## wurtz-stannite Li₂CdSnS₄
DFT-r2SCAN results
atomic volume: 22.8 Å3/atom
measured: volume 22.48 Å³/atom (296 K, diffraction)

## scheelite-type BaMoO₄
DFT-r2SCAN results
atomic volume: 16.8 Å3/atom
measured: volume 16.67 Å³/atom (298 K, diffraction)

## Sm₃AlO₆ (space group No. 36)
DFT-r2SCAN results
atomic volume: 14.0 Å3/atom

## AgCuCdGeSe₄ (space group No. 82)
DFT-r2SCAN results
atomic volume: 24.7 Å3/atom

## CuZn₂GaS₄ (space group No. 82)
DFT-r2SCAN results
atomic volume: 19.1 Å3/atom
measured: CuZn2GaS4 (I-42m): volume 19.03 Å³/atom (299 K, diffraction)

## orthorhombic CaTiO₃
DFT-r2SCAN results
atomic volume: 11.2 Å3/atom
measured: volume 11.17 Å³/atom (diffraction)

## vacancy-ordered double perovskite Cs2WCl6 (space group Fm-3m)
r2SCAN+rVV10 results
atomic volume: 29.3 Å3/atom
measured: volume 29.87 Å³/atom (293 K, diffraction)

## AuInTe₂ (space group No. 121)
r2SCAN+rVV10 results
atomic volume: 33.4 Å3/atom

## Ca₂Rh₂Al (space group No. 15)
DFT-r2SCAN results
atomic volume: 20.7 Å3/atom

## Ti₂CdC (space group No. 194)
DFT-PBEsol results
atomic volume: 14.5 Å3/atom

## Er₂NCl₂ (space group No. 164)
rev-vdW-DF2 results
atomic volume: 19.7 Å3/atom

## La₂CdO₄ (space group No. 227)
DFT-r2SCAN results
atomic volume: 18.2 Å3/atom

## wolframite InTaO₄ (space group No. 13)
r2SCAN+rVV10 results
atomic volume: 12.0 Å3/atom
measured: volume 11.98 Å³/atom (diffraction)

## GdZrB4 (space group P6/mmm)
DFT-r2SCAN results
atomic volume: 11.3 Å3/atom

## EuGdAlO₄ (space group No. 107)
DFT-r2SCAN results
atomic volume: 11.9 Å3/atom

## AuGe (space group No. 194), spin-unpolarized
r2SCAN+rVV10 results
atomic volume: 19.3 Å3/atom

## Bi2AsTe (space group R-3m)
r2SCAN+rVV10 results
atomic volume: 29.7 Å3/atom

## HgPd₂Te₃ (space group No. 164)
DFT-PBEsol results
atomic volume: 23.9 Å3/atom

## Co₅GaB₂ (space group No. 71)
DFT-r2SCAN results
atomic volume: 9.9 Å3/atom

## ScAl2CON (space group P3m1)
rev-vdW-DF2 results
atomic volume: 11.6 Å3/atom

## ScGe₃Te₆ (space group No. 11)
r2SCAN+rVV10 results
atomic volume: 29.2 Å3/atom

## Ca2Sn2Bi (space group Cmmm), no spin
r2SCAN+rVV10 results
atomic volume: 30.0 Å3/atom

## MnCoSn₄ (space group No. 87)
DFT-r2SCAN results
atomic volume: 20.2 Å3/atom

## RhB (space group No. 187)
DFT-r2SCAN results
atomic volume: 10.4 Å3/atom